{"compound": "Al2GaSb2As", "space_group": "No. 156", "method": "PBEsol+D3(BJ)", "volume [Å³/atom]": 26.5}
{"compound": "CuO", "space_group": "No. 131", "measured": "CuO (C2/c): volume = 9.85 Å³/atom (diffraction)", "method": "optB88-vdW", "volume [Å³/atom]": 11.2}
{"compound": "Ga3PAs2", "space_group": "No. 9", "system": "(010) in-plane biaxial strain of +0.75%", "method": "GFN1-xTB (tight binding)", "volume [Å³/atom]": 23.7}
{"compound": "SnSi2O6", "space_group": "C222", "system": "at 5 GPa", "method": "SevenNet-l3i5 (machine-learned potential)", "volume [Å³/atom]": 15.5}
{"compound": "ScLiS2", "space_group": "No. 166", "system": "(0001) in-plane biaxial strain of -2%", "method": "PET-OMAD-S+D3(BJ) (machine-learned potential)", "volume [Å³/atom]": 16.0}
{"compound": "Ti3Mg2O8", "space_group": "No. 186", "system": "uniaxial strain ε = -0.75% along [0001]", "method": "PBEsol", "volume [Å³/atom]": 10.8}
{"compound": "B20 PtAl", "space_group": "P213", "system": "at 3 GPa", "method": "SevenNet-l3i5 (machine-learned potential)", "volume [Å³/atom]": 14.6}
{"compound": "Ba2PbSnO6", "space_group": "P4/mmm", "method": "PBEsol", "volume [Å³/atom]": 14.9}
{"compound": "GeSiCSn", "space_group": "No. 156", "method": "PBE", "volume [Å³/atom]": 19.0}
{"compound": "NbWV2Si4", "space_group": "Pmm2", "method": "PBEsol", "volume [Å³/atom]": 14.0}
{"compound": "InAlN2", "space_group": "P-6m2", "method": "LDA", "volume [Å³/atom]": 12.2}
{"compound": "GaN", "space_group": "No. 187", "measured": "GaN (P63mc): volume = 11.52 Å³/atom (diffraction)", "method": "GFN1-xTB (tight binding)", "volume [Å³/atom]": 11.7}
{"compound": "Mg4YSr", "space_group": "No. 186", "method": "PBEsol", "volume [Å³/atom]": 27.6}
{"compound": "TiHfY2O7", "space_group": "No. 8", "method": "SevenNet-l3i5+D3(BJ) (machine-learned potential)", "volume [Å³/atom]": 15.6}
{"compound": "ordered Ga0.25In0.75N", "space_group": "No. 25", "method": "WC", "volume [Å³/atom]": 14.3}
{"compound": "B1 PbS", "system": "pressure: 4 GPa", "measured": "PbS (Fm-3m) at ambient pressure: volume = 25.91 Å³/atom (150 K, diffraction)", "method": "SevenNet-0 (machine-learned potential)", "volume [Å³/atom]": 25.3}
{"compound": "MoSSe", "space_group": "No. 187", "system": "uniaxial strain ε = +2% along [11-20]", "method": "GFN1-xTB (tight binding)", "remark": "doubtful: it relaxed to a cell whose proportions differ from the given one's by over 8%", "volume [Å³/atom]": 19.2}
{"compound": "wurtzite ZnS", "space_group": "No. 186", "measured": "volume = 19.81 Å³/atom (diffraction)", "method": "PET-MAD-S 1.6 (machine-learned potential)", "volume [Å³/atom]": 19.6}
{"compound": "Ag3Cu3NAs", "space_group": "Pmmm", "method": "PBE", "volume [Å³/atom]": 23.0}
{"compound": "NiMo2TiGe8", "space_group": "No. 6", "system": "(010) in-plane biaxial strain of -2%", "method": "SevenNet-l3i5 (machine-learned potential)", "volume [Å³/atom]": 16.2}
{"compound": "ordered CoGe0.25Si0.75", "space_group": "No. 6", "method": "PBEsol", "volume [Å³/atom]": 11.6}
{"compound": "GaInO3", "space_group": "No. 12", "measured": "GaInO3 (P63/mmc): volume = 11.42 Å³/atom (diffraction)", "method": "MACE-MPA-0 (machine-learned potential)", "volume [Å³/atom]": 12.0}
{"compound": "InAgNi2", "space_group": "No. 187", "system": "(0001) in-plane biaxial strain of +3%", "method": "PBEsol", "volume [Å³/atom]": 16.4}
{"compound": "PbSi2N4", "space_group": "No. 122", "method": "PBE", "volume [Å³/atom]": 12.1}